compound; space group; case; lab value; functional; remark; result
Ti3RuPd4; P4/mmm; (110) surface, 4.5 Å film; -; BEEF-vdW; -; electronic DOS in a window of about ±0.2 eV centered on the Fermi energy 0.852 states/eV per atom
Ag2GeS2Te; Imm2; (100) surface, 6.2 Å film; -; HISS; -; computed bandgap 1.69 eV
PtSr2H4; I4/mmm; neutral hydrogen vacancy (1-fold site), 35-atom cell; -; B3LYP; -; "computed largest spacing between adjacent energy levels near the Fermi level 1.532 eV; computed energy of the lowest unoccupied state relative to the highest occupied state 1.532 eV; M_tot per cell 1 Bohr magnetons; largest single-site spin moment (m_max) 0.111 Bohr magnetons"
Cu3Ni(100); I4/mmm; 7.1 Å film; -; r2SCAN+rVV10; -; WF 4.73 eV
SnZnKCs; Ama2; neutral zinc vacancy, 32-atom cell; -; HSE06 hybrid DFT; -; "computed largest spacing between adjacent energy levels near the Fermi level 0.402 eV; computed energy of the lowest unoccupied state relative to the highest occupied state 0.402 eV"
NiCu3Te3Se; R3m; -; -; MACE-MPA-0 (machine-learned potential); -; incompressibility 18 GPa
Al2Ga8Zn; P4/mmm; neutral aluminum vacancy, 33-atom cell; -; r2SCAN meta-GGA; -; electronic DOS in a window of about ±0.4 eV centered on the Fermi energy 0.363 states/eV per atom
BiSn4Te5(110); I4/m; 14.1 Å film; -; r2SCAN+SOC; doubtful: it includes the strain energy of another functional's geometry; surface energy σ 0.25 J m⁻²
MgS2O7; P-1; selenium dopant on a sulfur site (4-fold site), 1 in 8; -; GW (G0W0@r2SCAN); -; "computed largest spacing between adjacent energy levels near the Fermi level 8.815 eV; computed energy of the lowest unoccupied state relative to the highest occupied state 8.815 eV"
SnNiRhLaSb(100); P4/nmm; 8.8 Å film; -; r2SCAN meta-GGA; -; "average nearest-neighbor distance 2.663 Å; slab thickness d between the centres of the outermost atoms 7.056 Å; min. internuclear distance 2.449 Å"
Ni3Mg2Si Laves phase; -; neutral magnesium antisite on the nickel site, 24-atom cell, from the pure elements; -; DFT-LDA; -; E_form 1.97 eV
6R-TaS2; R3m; In substituting for Ta (site 1 of 2), 1 in 8; -; r2SCAN+rVV10; -; electronic DOS in a window of about ±0.4 eV centered on the Fermi energy 0.420 states/eV per atom
ScLuB2O6; R-3; neutral oxygen vacancy, 40-atom cell; -; mBEEF; -; "computed largest spacing between adjacent energy levels near the Fermi level 2.901 eV; computed energy of the lowest unoccupied state relative to the highest occupied state 2.901 eV"
Mg4B15Ge; Cm; middle pair; -; CHGNet 0.3.0 (machine-learned potential); -; energy change ΔE on forming the pair from isolated defects -0.103 eV
AuPd4Sc5(101); P4/mmm; 12.8 Å film; -; DFT (PBEsol); -; WF 3.80 eV
Ga4PAsSb2; I-4; -; -; evGW@r2SCAN; -; "computed largest spacing between adjacent energy levels near the Fermi level 1.402 eV; computed energy of the lowest unoccupied state relative to the highest occupied state 1.402 eV"
InTe; I4/mcm; -; formation enthalpy = -71.2 kJ/mol (298.15 K, direct synthesis in a calorimetric bomb); WC; doubtful: it includes the strain energy of another functional's geometry; E_f -0.27 eV per atom
Zn3Fe4; -; (001) surface slab, about 10 Å thick ({100} on the underlying cubic axes); -; HSE06 hybrid DFT; doubtful; WF 4.09 eV
Rb4OBr2; I4/mmm; -; volume = 36.52 Å³/atom (diffraction); DFT (PBEsol); -; V/N 35.8 Å³/atom
Co2Mn(010); Cmcm; 6.3 Å film; -; mBEEF; doubtful; WF 4.65 eV
CoCr3Nb2; R-3m; iron dopant on a cobalt site, 1 in 4; -; r2SCAN meta-GGA; doubtful: the cells may be in different spin or electronic states, so their differences needn't come from the stated change; substitutional energy -0.92 eV
La2H5; I41/amd; -; -; HSE06 hybrid DFT; -; computed bandgap 0.00 eV
Pb3Sn2Se5; -; (010) film, about 9 Å thick ({100} on the underlying cubic axes), with Zn for the outermost Sn; -; DFT (PBEsol); -; "average nearest-neighbor distance 2.834 Å; height difference Δz between the highest and lowest atoms 6.028 Å; shortest interatomic distance between a substituted site and the remainder of the film 2.585 Å"
Ta4TiC5; Immm; (010) surface, 6.6 Å film; -; DFT (PBEsol); -; computed bandgap 0.00 eV
CrLa2O6; C2/c; fluorine dopant on an oxygen site (site 3 of 3), 1 in 24; -; r2SCAN+rVV10; -; "M_tot per cell 1 Bohr magnetons; largest single-site spin moment (m_max) 0.776 Bohr magnetons"
Zr4CN3; P4/mmm; (110) surface, 9.2 Å film; -; r2SCAN+D3(BJ); -; surface energy σ 1.93 J m⁻²
Au5Al; P-62m; (10-10) surface, 4.3 Å film; -; HSE06 hybrid DFT; doubtful; electronic DOS in a window of about ±0.2 eV centered on the Fermi energy 0.262 states/eV per atom
TiZrTe3; P21/m; -; -; r2SCAN+D3(BJ)-ATM; -; E_f -0.97 eV per atom
CuYSTe; R-3m; -; -; MS-B86bl; doubtful: it includes the strain energy of another functional's geometry; E_f -1.14 eV per atom
Zn2Hg4Se3Te3; Pm; arsenic dopant on a tellurium site (next to 4 Hg), 1 in 6; -; mBEEF; doubtful: the moment doesn't fit the electron count, so bands are partly filled on this k-mesh; computed energy of the lowest unoccupied state relative to the highest occupied state 0.000 eV
CaSr4Ba; P4/mmm; -; -; vdW-DF3-opt2; doubtful: it includes the strain energy of another functional's geometry; E_f 0.02 eV per atom
ZrTl2Br6; C2/m; -; -; DFT-LDA; -; conduction-band effective mass 1.23 m_0